First-principles data

At the GGA-PBE level, hcp Hf [P6$_{3}$/mmc, hexagonal] shows a volume per atom of 22.4 Å³/atom. In experiments on Hf (P63/mmc), the volume is 22.35 Å³/atom (diffraction).
According to GGA-PBEsol, Zn$_{7}$S$_{4}$Se$_{3}$ [R3m, rhombohedral] has a formation enthalpy of -0.74 eV atom⁻¹.
According to PW91, HgNb$_{2}$ [P6$_{3}$/mmc, hexagonal] has an electronic DOS in a window of about ±0.2 eV centered on the Fermi energy of 0.635 states/eV per atom.
According to r²SCAN, RuCoNiAl6 [Imm2] has a volume per atom of 15.4 Å³/atom.
According to BLYP, HfZrNb$_{2}$S$_{8}$ [P2/m, monoclinic] (remark: doubtful: it includes the strain energy of another functional's geometry) has a formation enthalpy of -0.86 eV atom⁻¹.
According to GGA-PBEsol, β-TeO$_{3}$ (-3% (0001) biaxial strain) has a static dielectric constant of 14.2.
According to r2SCAN+rVV10, H2NiO2 [P-3m1] (at 0.5 GPa) (remark: without LO-TO splitting) has a highest optical phonon frequency at Γ of 3751 1/cm. Experiment gives H2NiO2 (P-3m1) at ambient pressure a highest zone-centre phonon of 3634 cm⁻¹ (powder, FTIR spectroscopy).
According to r²SCAN, Y$_{2}$InGaS$_{6}$ [P$\bar{6}$m2, hexagonal] has a volume per atom of 23.7 Å³/atom.